Formula	Space group	Method	Heat of formation [eV per atom]	observed
B2 TiCu	Pm-3m	DFT-PBEsol	-0.05	TiCu (P4/nmm): formation enthalpy -19.2 kJ/mol (powder, high-temperature calorimetry)
CdCr2S4 thiospinel	-	SevenNet-l3i5 (machine-learned potential)	-0.72	-